DFT results

| Compound | Symmetry | System | Theory | Result | observed |
|---|---|---|---|---|---|
| ZrTiZn4 | F-43m | +2.25% biaxial strain in the (001) plane | r2SCAN meta-GGA | electronic DOS in a window of about ±0.2 eV centered on the Fermi energy 0.387 states/eV per atom; spin polarization near the Fermi level 11.11 %; maximum local spin moment 1.512 Bohr magnetons; E(ε) − E(0) 10.72 meV/atom; average in-plane stress (tensile positive) 4.674 GPa | - |
| orthorhombic intermetallic MoPd3 | #25 | - | r²SCAN+rVV10 | electronic DOS in a window of about ±0.2 eV centered on the Fermi energy 1.067 states/eV per atom; mean magnitude of the group velocity on the Fermi surface 3.199 10⁵ m/s | - |
| Cu2Al3 | P-3m1 | -1% uniaxial strain along [11-20] | r2SCAN meta-GGA | electronic DOS in a window of about ±0.2 eV centered on the Fermi energy 0.208 states/eV per atom; E(ε) − E(0) 0.700 meV/atom; σ (uniaxial, tension positive) -1.578 GPa | - |
| tetragonal intermetallic Mo3W5 | #119 | - | r²SCAN+SOC | electronic DOS in a window of about ±0.2 eV centered on the Fermi energy 0.446 states/eV per atom | - |
| tetragonal zirconium titanium nickel germanide (ZrTiNi2Ge4) | #99 | at 15 GPa | DFT (PBEsol) | electronic DOS in a window of about ±0.2 eV centered on the Fermi energy 0.640 states/eV per atom | - |
| tetragonal intermetallic ZrHf2W | #123 | on the lattice of ZrTi2W | HISS | electronic DOS in a window of about ±0.2 eV centered on the Fermi energy 0.994 states/eV per atom; mean magnitude of the group velocity on the Fermi surface 5.075 10⁵ m/s | - |
| rhombohedral scandium tin antimonide (Sc2SnSb) | #166 | on the lattice of Sc2SnAs | DFT (PBEsol) | electronic DOS in a window of about ±0.2 eV centered on the Fermi energy 0.335 states/eV per atom; mean magnitude of the group velocity on the Fermi surface 6.122 10⁵ m/s | - |
| monoclinic intermetallic Ti2Au3 | #12 | - | r2SCAN meta-GGA | electronic DOS in a window of about ±0.2 eV centered on the Fermi energy 0.733 states/eV per atom; spin polarization near the Fermi level 18.44 %; maximum local spin moment 0.964 Bohr magnetons | - |
| Ba5Mg | P-62m | - | HSE06 hybrid DFT | electronic DOS in a window of about ±0.2 eV centered on the Fermi energy 0.983 states/eV per atom | - |
| monoclinic tantalum tungsten zirconium carbide (TaWZr2C4) | #10 | on the lattice of TaWV2C4 | HISS+SOC | electronic DOS in a window of about ±0.2 eV centered on the Fermi energy 0.210 states/eV per atom | - |
| tetragonal niobium germanide (Nb2Ge3) | #139 | on the lattice of W2Ge3 | r2SCAN meta-GGA | electronic DOS in a window of about ±0.2 eV centered on the Fermi energy 0.438 states/eV per atom; direction-averaged Drude plasma frequency 4.196 eV; in-plane Drude plasma frequency 3.436 eV; ħω_p,c 5.405 eV; bulk resistivity × MFP, directional mean 16.15 10⁻¹⁶ Ω m²; ρλ figure of merit for basal-plane transport 20.89 10⁻¹⁶ Ω m² | - |
| cubic intermetallic RuCuGaAl | #216 | - | r²SCAN+D3(BJ)-ATM | electronic DOS in a window of about ±0.2 eV centered on the Fermi energy 0.410 states/eV per atom; mean magnitude of the group velocity on the Fermi surface 6.860 10⁵ m/s | - |
| trigonal intermetallic YPd2ZnGa2 | #164 | - | DFT-LDA | electronic DOS in a window of about ±0.2 eV centered on the Fermi energy 0.429 states/eV per atom | - |
| rhombohedral intermetallic PtNi | #166 | +1% biaxial strain in the (11-20) plane | HSE06 hybrid DFT | electronic DOS in a window of about ±0.2 eV centered on the Fermi energy 0.291 states/eV per atom; spin polarization near the Fermi level 2.60 %; maximum local spin moment 1.185 Bohr magnetons; E(ε) − E(0) 3.413 meV/atom; average in-plane stress (tensile positive) 4.113 GPa | unstrained Ni0.5Pt0.5 (alloy, Fm-3m): ordered moment 0.28 μB (for Ni, magnetic diffuse neutron scattering) |
| rhombohedral TaSiC2 | #160 | - | r2SCAN meta-GGA | electronic DOS in a window of about ±0.2 eV centered on the Fermi energy 0.362 states/eV per atom; mean magnitude of the group velocity on the Fermi surface 3.748 10⁵ m/s | - |
| BaNiSe3 | P63/mmc | - | DFT-LDA | electronic DOS in a window of about ±0.2 eV centered on the Fermi energy 0.637 states/eV per atom | - |